{"compound": "chalcopyrite CuBSe₂", "space_group": "I-42d, tetragonal", "system": "under biaxial strain of +0.5% in the (001) plane", "method": "DFT-HSE06", "theoretical direct band gap [eV]": 2.384}
{"compound": "Ca₃Sc₂O₆", "space_group": "I4/mmm, tetragonal", "method": "DFT-r2SCAN", "formation enthalpy [eV/atom]": -3.4}
{"compound": "In3GaB2P6", "space_group": "P3m1", "method": "DFT-PBEsol", "bulk modulus K [GPa]": 81}
{"compound": "Ir5Al4Ge", "space_group": "P4/mmm", "system": "-2% uniaxial strain along [110]", "method": "DFT-r2SCAN", "lowest zone-centre optic mode frequency (negative when imaginary) [cm-1]": 29.23}
{"compound": "CoAl₃", "space_group": "P4/mmm, tetragonal", "system": "at the lattice parameters of TiAl₃", "method": "BEEF-vdW", "density of states within about 0.2 eV of the Fermi energy [states/eV per atom]": 0.485, "Fermi velocity averaged over the Fermi surface [10⁵ m/s]": 5.950}
{"compound": "Sb₂BiPTe₂Se₄", "space_group": "Cm, monoclinic", "method": "DFT (LDA)", "G_VRH [GPa]": 20.67, "Young's modulus (Voigt–Reuss–Hill average) [GPa]": 51.25, "maximum phonon frequency at Γ (simulation cell) [cm-1]": 322.2, "ν_VRH": 0.240}
{"compound": "VPd2Au", "space_group": "P4/mmm", "system": "-0.75% uniaxial strain along [100]", "method": "AM05", "density of states within about 0.2 eV of the Fermi energy [states/eV per atom]": 0.864, "Fermi velocity averaged over the Fermi surface [10⁵ m/s]": 4.207}
{"compound": "ordered Ba₀.₂Sr₀.₄Ca₀.₄O", "space_group": "C2/m, monoclinic", "method": "DFT-r2SCAN", "mean atomic volume [A^3/atom]": 17}
{"compound": "ordered RuNiGe₀.₅Si₀.₅", "space_group": "P4mm, tetragonal", "method": "DFT-PBEsol", "mean atomic volume [A^3/atom]": 12}
{"compound": "ordered VS₁.₅Te₀.₅", "space_group": "P3m1, trigonal", "system": "at the lattice parameters of Ge₂S₃Te", "method": "DFT-PBEsol", "density of states within about 0.2 eV of the Fermi energy [states/eV per atom]": 0.620, "spin polarisation in the vicinity of the Fermi level [%]": 75.20, "highest spin moment of any atom [Bohr magnetons]": 1.414}
{"compound": "MgIn₂SnO₆", "space_group": "R3, rhombohedral", "system": "uniaxial ε_[1-100] = +1%, ε_⊥ = 0", "method": "DFT-r2SCAN", "elastic strain energy [meV atom⁻¹]": 1.086, "uniaxial stress (+ tensile, − compressive) [GPa]": 2.886}
{"compound": "HfPdSi", "space_group": "Pnma, orthorhombic", "method": "DFT-PBEsol", "formation enthalpy [eV/atom]": -1.0}
{"compound": "LaAlSi", "space_group": "I4₁md, tetragonal", "method": "PET-OMAD-S (machine-learned potential)", "remark": "without LO-TO splitting", "highest optical phonon frequency at Γ [cm-1]": 412, "expt.": "highest zone-centre phonon = 422 cm⁻¹ (body-centered tetragonal, LaPtGe-type, single crystal, 300 K, polarized Raman spectroscopy)"}
{"compound": "AlBiO3", "space_group": "C2/m", "system": "+1% biaxial strain in the (001) plane", "method": "DD-r2SCANH", "theoretical energy gap [eV]": 4.5}
{"compound": "CuZnAs", "space_group": "P6₃mc, hexagonal", "system": "(11-20) biaxial strain, ε_∥ = +2.4%, ε_⊥ = 0", "method": "DFT-HSE06", "elastic strain energy [meV atom⁻¹]": 9.646, "average of the two in-plane principal stresses (tension taken as positive) [GPa]": 3.341}
{"compound": "MgCa2F6", "space_group": "P-31m", "system": "-1.5% uniaxial strain along [0001]", "method": "DFT-r2SCAN", "mean atomic volume [A^3/atom]": 13}
{"compound": "Ga2Al3P4As", "space_group": "Imm2", "system": "at 8 GPa", "method": "DFT (LDA)", "mean atomic volume [A^3/atom]": 19}
{"compound": "CsKPdC₂", "space_group": "P3m1, trigonal", "method": "DFT-r2SCAN", "theoretical energy gap [eV]": 1.8}
{"compound": "NbWMo₄", "space_group": "P-1, triclinic", "method": "DFT-r2SCAN", "density of states within about 0.4 eV of the Fermi energy [states/eV per atom]": 0.488}
{"compound": "BaSr3Zn4O8", "space_group": "Pm", "method": "DFT-PBEsol", "transverse sound velocity v_t of the polycrystalline aggregate [km/s]": 2.940, "Θ_D (elastic) [K]": 405.3}
{"compound": "ScSeCl", "space_group": "F-43m", "method": "GW (G0W0 from PBE)", "theoretical direct band gap [eV]": 2.646, "50th-percentile optical transition energy [eV]": 5.235}
{"compound": "cubic Mg₂Si", "method": "GLLB-SC", "theoretical energy gap [eV]": 0.6, "expt.": "band gap = 0.77 eV (antifluorite, 0 K)"}
{"compound": "SrNiTeO6", "space_group": "P312", "system": "+3.6% biaxial strain in the (0001) plane", "method": "DFT-PBEsol", "remark": "without LO-TO splitting", "highest optical phonon frequency at Γ [cm-1]": 653}
{"compound": "Be2CdHgTe4", "space_group": "I-4", "method": "PET-OMat-S+D3(BJ) (machine-learned potential)", "G_VRH [GPa]": 21.80, "Young's modulus (Voigt–Reuss–Hill average) [GPa]": 57.10, "C11 [GPa]": 72.12, "C12 [GPa]": 41.44, "C13 [GPa]": 40.87, "C33 [GPa]": 61.56}
{"compound": "Cu8Ge", "space_group": "I4/mmm", "method": "DFT-HSE06", "theoretical energy gap [eV]": 0.0}
{"compound": "ordered Zr₀.₂₅Hf₀.₇₅N", "space_group": "I4/mmm, tetragonal", "method": "DFT-PBEsol", "density of states within about 0.2 eV of the Fermi energy [states/eV per atom]": 0.300, "G_VRH [GPa]": 163.5, "Young's modulus (Voigt–Reuss–Hill average) [GPa]": 410.9, "C11 [GPa]": 611.4, "C12 [GPa]": 116.5, "C13 [GPa]": 115.1}
{"compound": "Y₂S₃", "space_group": "C2/m, monoclinic", "system": "at the lattice parameters of Sc₂S₃", "method": "DFT-PBEsol", "remark": "without LO-TO splitting", "highest optical phonon frequency at Γ [cm-1]": 396}
{"compound": "Fe2Pd", "space_group": "Cmmm", "method": "HISS", "theoretical energy gap [eV]": 0.0}
{"compound": "Zn₇Sn₃", "space_group": "C2/m, monoclinic", "method": "DFT-PBEsol", "density of states within about 0.2 eV of the Fermi energy [states/eV per atom]": 0.339}
{"compound": "Li₂BaI₄", "space_group": "C2/m, monoclinic", "method": "DFT-r2SCAN", "formation enthalpy [eV/atom]": -1.8}
{"compound": "HfRh₆Ga", "space_group": "P4/mmm, tetragonal", "method": "DFT-HSE06", "density of states within about 0.2 eV of the Fermi energy [states/eV per atom]": 0.465}
{"compound": "CdSiP₂ chalcopyrite", "method": "HISS", "theoretical direct band gap [eV]": 2.275, "expt.": "smallest direct gap = 2.71 eV (300 K, reflectance spectra)"}